Q: What does r2SCAN+rVV10 give for the (0001) face of rhombohedral SbI3?
A: The semilocal EA is 3.94 eV and the semi-local DFT ionization potential (IP) is 6.23 eV.

Q: What does r2SCAN+rVV10 give for UO2(SO4) [P-1]?
A: The net spin moment is 0.00 μB/atom.

Q: What does HSE06 give for a vacancy on a four-coordinated site in ZrO2 for Δμ(O) = −2 eV?
A: The first-electron relaxation energy is 1.18 eV, the optical trap depth E_opt for the first electron is 3.24 eV and the E_bind is 0.000 eV.

Q: What does r2SCAN give for L21 AlZrCu2?
A: The G-modulus is 55 GPa and the Young's modulus (Y) is 147 GPa.

Task: estimate the r2SCAN result for AlLiSi2N4 [I-4].
Answer: compression modulus 203 GPa

Task: estimate the r2SCAN result for interstitial H in PaIr3B2 [P6/mmm].
Answer: Eb of one added H atom -0.92 eV, lattice volume expansion due to a single hydrogen interstitial 2.7 Å3 and ΔM_tot of the cell on adding one H atom -0.50 μB

Q: What does VASP (PBEsol) give for nitrogen-doped CuGaSe2 with a dopant concentration of 10^19 cm⁻³, grown at 850 °C and a hydrogen partial pressure of 10^0 bar with anion and copper shares of 1 and 1 respectively?
A: The acceptor transition level relative to the VBM is 0.0408 eV and the log10 of the compensating charge density in e/cm³ is 19.69.

Q: What does r2SCAN give for C15 Rh2La?
A: The cell volume per atom is 18.7 Å³ per atom.
Measurements on it find a volume of 18.63 Å³/atom (diffraction).

Q: What does r2SCAN give for CuPtPd [P-3m1] (remark: the magnetic order is undecided)?
A: The maximum on-site magnetic moment is 0.16 μB, the volume magnetization μ0M is 0.07 T, the abs((N_↑ − N_↓)/(N_↑ + N_↓)) at EF is 0.0 % and the FM stabilisation energy against the most favourable competing order is 2 meV per magnetic atom.

Q: What does r2SCAN+rVV10 give for TiThSb [I4/mmm] (no spin)?
A: The crystal density is 8.89 g/cm3, the E_coh per atom is 5.36 eV atom⁻¹ and the N(EF) is 0.967 per eV per atom.

Task: estimate the r2SCAN+rVV10 result for SnBiTe [P3m1].
Answer: crystal density 7.54 g/cm3 and E_coh per atom 3.01 eV atom⁻¹

Q: What does r2SCAN give for the (001) face of PdIrCaSi2 [I-4m2]?
A: The surface energy per unit area is 1.29 J m-2.